| Formula | Symmetry | System | Method | Remark | Result | experiment |
|---|---|---|---|---|---|---|
| tetragonal YGe2NbO8 | I-4, tetragonal | - | LDA | doubtful | directionally averaged hole effective mass (harmonic mean) 1.546 m_e | - |
| cubic ordered NaTa0.5Nb0.5O3 | Fm-3m, cubic | - | B3LYP | - | theoretical Eg 3.54 eV | - |
| trigonal ordered HgS0.5Se0.5 | P3m1, trigonal | uniaxial strain ε = +1% along [0001] | r2SCAN | - | lowest optical phonon frequency at Γ (imaginary shown as negative) 19.56 cm⁻¹ | - |
| Ba2CuO2Cl | R-3m | +2% biaxial strain in the (0001) plane | PBEsol | - | static k value 9.3 | - |
| Tl2Na3Ag3Se4 | Cm | - | PBE | - | cell volume per atom 28.0 Å3/atom | - |
| cubic Sr2TiSnO6 | Fm-3m, cubic | - | PBE | - | cell volume per atom 13.1 Å3/atom | - |
| rhombohedral ordered In1.5Ga0.5O3 | R3, rhombohedral | uniaxially strained by +2.4% along [0001], zero transverse strain | PBE | - | average nearest-neighbor distance 2.089 angstrom; minimum distance from O to its nearest neighbors 2.006 angstrom; d_max from O to its first coordination shell 2.329 angstrom | - |
| 33R-SiC | R3m | +3% uniaxial strain along [11-20] | MEAM (force field) | - | cell volume per atom 10.5 Å3/atom | unstrained SiC (P3m1): volume = 10.34 Å³/atom (diffraction) |
| monoclinic ordered Mg0.5Zn0.5Cl2 | P2/m, monoclinic | - | MACE-MPA-0+D3(BJ) (machine-learned potential) | - | formation energy from the elements -1.68 eV atom⁻¹ | - |
| rhombohedral CdSnO3 | - | uniaxial strain ε = -1.5% along [0001] | LDA | - | unit-cell edge length a 5.470 angstrom; length of lattice vector c 14.57 angstrom; calculated density 7.367 g/cc; average nearest-neighbor distance 2.075 angstrom; minimum distance from Sn to its nearest neighbors 2.045 angstrom; d_max from Sn to its first coordination shell 2.108 angstrom | unstrained CdSnO3 (R-3): a = 5.453, c = 14.96 Å; unstrained CdSnO3 (perovskite type, Pnma): density = 7.615 g/cm³ (X-ray cell volume) |
| rhombohedral LaYAl2O6 | R32, rhombohedral | - | PBE | - | formation energy from the elements -3.24 eV atom⁻¹ | - |
| orthorhombic AuScF4 | Cmmm, orthorhombic | - | r2SCAN+D3(BJ) | - | cell volume per atom 16.1 Å3/atom | - |
| trigonal Ga3PAsSb | P3m1, trigonal | - | LDA | - | cell volume per atom 23.2 Å3/atom | - |
| MgCo6Ge6 | P6/mmm | - | PBEsol | - | electronic density of states near the Fermi level (within about 0.4 eV) 0.564 states/eV per atom | - |
| monoclinic InGa3Al3N7 | Cm, monoclinic | - | PBEsol | - | calculated density 5.195 g/cc; average nearest-neighbor distance 1.921 angstrom; unit-cell edge length a 10.59 angstrom; b 3.188 angstrom; length of lattice vector c 9.575 angstrom; lattice parameter β (conventional cell) 95.66 degrees | - |
| tetragonal Sr6SiN2S | P4/mmm, tetragonal | - | PBEsol | - | cell volume per atom 25.7 Å3/atom | - |
| cinnabar-type HgO | - | uniaxial strain ε = +0.75% along [1-100] | r2SCAN+D3(BJ)-ATM | - | total energy per atom referenced to zero strain 0.112 meV per atom; applied uniaxial stress (σ > 0 for tension) 0.284 GPa | - |
| hexagonal Mg2ZnO3 | P-6m2, hexagonal | under biaxial strain of -1% in the (0001) plane | LDA | - | theoretical Eg 1.82 eV | - |
| trigonal ordered MoSe1.5Te0.5 | P3m1, trigonal | under biaxial strain of +2.4% in the (0001) plane | PBE+D2 | - | directionally averaged hole effective mass (harmonic mean) 0.878 m_e | - |
| orthorhombic HfWSn2O8 | Pmmm, orthorhombic | - | PBEsol | - | formation energy from the elements -2.15 eV atom⁻¹ | - |
| rhombohedral TiTa2Nb2N5 | R3m, rhombohedral | under an applied pressure of 8 GPa | PBE | - | cell volume per atom 10.3 Å3/atom | - |
| Li3FeN2 | Ibam | - | PET-OMat-S (machine-learned potential) | - | cell volume per atom 9.1 Å3/atom | - |
| spinel Na2MoO4 | - | - | PBEsol | doubtful | electron effective mass m* 4.25 m_e | - |
| Al4As3Sb | R3m | -2% biaxial strain in the (0001) plane | PBE | - | εzz (z normal to the (0001) plane) 1.014 % | - |